DFT results

| formula | symmetry | system | method | computed band gap [eV] | measured |
|---|---|---|---|---|---|
| LaC2 | - | film, in (001) orientation,, approximately 13 Å thick | PBE+D3(BJ) | 0.00 | - |
| AlSb | - | film, in (110) orientation,, ~13 Å thick, outermost Sb replaced by N | r2SCAN+rVV10 | 0.00 | - |
| Mg2GeSnN4 | #7 | - | HSE06@PBE | 2.81 | - |
| Li | #225 | (1 1 0) surface, t_film = 10.7 Å | DFT (r2SCAN) | 0.00 | bulk Li (bcc, Im-3m): band gap 0 eV (a metal, no gap) |
| ordered Mg0.5Zn0.5F2 | #65 | (1 0 0) surface, t_film = 6.7 Å | PBE0@PBE | 7.46 | - |
| VNbO4 | Imm2 | - | DFT-PBE | 0.00 | - |
| Zr2MoWO10 | #8 | - | DFT-PBEsol | 0.77 | - |
| Co3Si2 | #187 | (11-20) surface, t_film = 5.6 Å | DFT-PBEsol | 0.00 | - |
| In3Ga2P3As2 | Cm | - | DFT (LDA) | 0.00 | - |
| hcp Cu | - | - | SCAN | 0.00 | Cu (Fm-3m): band gap 0 eV (a metal, no gap) |
| Sn2GeSiC2N8 | #6 | - | PBE0@PBE | 2.84 | - |
| ordered MgSe0.5S0.5 | #8 | - | DFT (LDA) | 2.89 | - |
| ordered In0.5Al0.5P | #156 | - | HSE06@PBE | 2.31 | In0.5Al0.5P (alloy, F-43m): smallest direct gap 2.69 eV (film, 5 K) |
| SiC2N4 | #224 | - | DFT (r2SCAN) | 4.81 | - |
| In3SbPAs | #156 | - | PBE+D3 | 0.00 | - |
| Be5CdO6 | Cm | - | r2SCAN+rVV10 | 3.01 | - |
| In3Al2PAs4 | R3m | (11-20) surface, 6.3 Å film | DFT-PBE | 0.53 | - |
| CsKSnCl6 | #216 | (1 1 0) surface, t_film = 3.7 Å | HSE06@PBE | 4.31 | - |
| GeSi3 | P3m1 | - | DFT-PBEsol | 0.28 | - |
| Sr2PbTiO6 | #87 | - | RPBE | 1.84 | - |
| Sn4SiGe3O16 | #44 | - | hybrid DFT (HSE06) | 2.76 | - |
| Cu2TlS2 | I4/mmm | (101) surface, 7.1 Å film | WC | 0.00 | - |
| InScO3 | #161 | (11-20) surface, t_film = 10.9 Å | hybrid DFT (HSE06) | 3.33 | - |
| Ba2OS | P3m1 | (11-20) surface, 6.9 Å film | HSE06@PBE | 3.00 | - |